formula; symmetry; functional; remark; result; lab value
L12 Pd3Sn; -; r2SCAN, from the optical spectrum; -; plasma frequency of the conduction electrons 2.17 eV; -
LiSrGaH6; P-31c; r2SCAN+rVV10; -; magnetic moment per atom 0.00 μ_B/atom; -
rhombohedral Pb2PoSe; #166; HSE06; -; calculated smallest direct gap 0.68 eV; -
tetragonal NaZnBN2; #119; HSE06; -; calculated band gap Eg 2.54 eV; -
RbKTe2; Pmc21; r2SCAN+rVV10; -; average volume per atom 36.8 Å^3/atom; -
LiScO2; I41/amd; r²SCAN; -; "density 3.44 g/cc; decomposition energy ΔEd (compound minus competing phases) -67 meV/atom; E_coh 6.07 eV/atom"; -
hexagonal ordered Ta0.5Nb0.5B2; #191; r²SCAN; -; "spin polarization of the current (negative for minority spin) 0.0 %; smallest principal plasma frequency 8.62 eV; intraband plasma frequency maximised over crystal directions 8.96 eV; ρλ product 6.2 10⁻¹⁶ Ω m²; resistivity × electron MFP, best axis 5.9 10⁻¹⁶ Ω m²; product of bulk resistivity and mean free path along the least favourable axis 6.4 10⁻¹⁶ Ω m²"; -
Na5Sn; F-43m; r²SCAN; -; average volume per atom 29.9 Å^3/atom; -
orthorhombic ordered W0.5Mo0.5AsSe; #38; r²SCAN; without LO-TO splitting; ω_max(Γ) 326 cm-1; -
cubic LiZn2; #227; r²SCAN; -; "width of the photon-energy interval showing hyperbolic behaviour 0.00 eV; CIE 1976 a,b chroma 3; CIELAB L* 87; a* -1; b* value -3; lowest of the three principal plasma energies 6.14 eV"; -
orthorhombic SrNiGe2; #63; r2SCAN+rVV10, from the Fermi surface; -; ⟨ωp⟩ 4.54 eV; -
tetragonal Na2Pd4TlIn; #123; r²SCAN; -; "orientationally averaged coefficient of linear thermal expansion αL at 300 K from fully quasiharmonic r²SCAN calculations 24.4 10⁻⁶/K; degree of cancellation of the positive thermal expansivity contribution by negative-γ phonon modes at T = 300 K (r2SCAN meta-GGA) 0.0 %; Eα² at 300 K (Young's modulus E, mean linear CTE α from r2SCAN) 39.7 J/(m³ K²)"; -
cubic La3Yb; #221; isotropic Eliashberg theory in PBEsol; -; superconducting Tc within the isotropic approximation to Eliashberg theory 4.2 K; -
trigonal Hg3TiSe2F6; #164; the Bethe-Salpeter equation (on r2SCAN's bands); -; "first bright exciton's total oscillator strength 9.29 per nm³; singlet–triplet energy gap ΔEST 332.5 meV; Bethe-Salpeter binding energy Eb of the first singlet exciton 0.474 eV; energy offset ΔE of the lowest optically bright exciton from the lowest singlet state 0.000 meV"; -
monoclinic LiSr2ReN4; #11; G0W0@r2SCAN (with r2SCAN's spin-orbit coupling added); -; "calculated minimum direct band gap (G0W0+SOC) 3.36 eV; lowest direct bandgap relative to the fundamental bandgap (one-shot GW with spin-orbit interaction) 0.03 eV"; -
PbSb2O6-type CaSb2O6; #162; r2SCAN+rVV10; -; "density 5.30 g/cc; decomposition energy ΔEd (compound minus competing phases) -65 meV/atom; E_coh 4.90 eV/atom"; -
hexagonal Zr5BBi3; #193; a learned potential, at 300 K with vibrations, on a structure that the potential relaxed and DFT didn't; -; vibrationally corrected equilibrium volume at 300 K (machine learning interatomic potential) 20.84 Å^3/atom; -
tetragonal BaMgSn; #129; PBEsol; -; electrical resistivity at 300 K 64.7 micro-ohm cm; -
monoclinic LiSrB3S6; #9; r²SCAN; -; enthalpy of formation -1.04 eV/atom; -
orthorhombic KCuO; #62; HSE06; -; enthalpy of formation -0.99 eV/atom; -
rhombohedral PbAl3Te4; #166; r2SCAN+rVV10; -; "density 5.02 g/cc; E_coh 3.43 eV/atom"; -
hexagonal RbAuTe; #194; r2SCAN+rVV10; -; average volume per atom 32.8 Å^3/atom; volume = 32.81 Å³/atom (diffraction)
InSnF3; Cm; rev-vdW-DF2; -; "density 4.64 g/cc; decomposition energy ΔEd (compound minus competing phases) 27 meV/atom"; -
tetragonal ordered TlI0.5Cl0.5; #123; r2SCAN+rVV10; -; "conduction-band density of states effective mass 0.35 m_0; smallest principal value of the conduction-band effective mass tensor 0.32 m_0; electron effective mass in the heaviest direction 0.40 m_0; energy of the next band above the CBM at the same k-point, relative to the CBM 0.16 eV; m*_DOS,h 0.71 m_0; lowest hole effective mass in any crystal direction 0.52 m_0"; -